Calculated properties

compound; space group; case; theory; remark; result; measured
HfZrSe4; Pmmn; -; SevenNet-l3i5+D3(BJ) (machine-learned potential); -; ΔEf -1.10 eV per atom; -
GaGe2SbS5; -; two-dimensional (2D) nanosheet; AM05; doubtful; ionization potential 5.12 eV; -
vacancy-ordered double perovskite Rb2SnBr6; Fm-3m; -; DFT-r2SCAN; -; theoretical Eg 1.68 eV; -
AgS4I; I41/a; -; DFT-PBEsol; -; near-Fermi-level density of states (DOS, window half-width ≈ 0.4 eV) 0.630 states/eV per atom; -
Ho3Co4P4; Immm; -; DFT-PBE; -; ΔEf -1.01 eV per atom; -
Ba2ZrTiO6; P4/mmm; biaxial ε∥ = +1%, (110) plane; PET-MAD-S 1.6 (machine-learned potential); -; "energy relative to the unstrained structure 2.831 meV/atom; mean in-plane stress σ∥ (positive = tensile) 3.231 GPa"; -
Pb2HfTiO6; Pmm2; -; DFT-PBEsol; doubtful; harmonic average of the effective mass of holes over crystal directions 0.505 m_e; -
La5Re3NiO16; P-1; -; PBE+U; -; "unit-cell parameter a 5.675 Å; b 5.676 Å; unit-cell edge length c 10.24 Å"; c = 10.173 Å (powder diffraction, on the paper's own axes)
Mo2P3F3; Cmmm; -; DFT (LDA); -; near-Fermi-level density of states (DOS, window half-width ≈ 0.2 eV) 0.388 states/eV per atom; -
Fe5CoNi4; C2/m; +4.5% shear, axes [010] and [001]; EAM (force field); -; "energy relative to the unstrained structure 7.692 meV/atom; shearing stress 4.823 GPa"; -
ZnSiN2; R3m; -; DFT (LDA); -; lowest optical-branch frequency at the BZ center (negative for an imaginary mode) 168.5 cm^-1; -
Al4Se3S; P3m1; +1.5% biaxial strain in the (0001) plane; DFT-r2SCAN; -; theoretical Eg 1.45 eV; -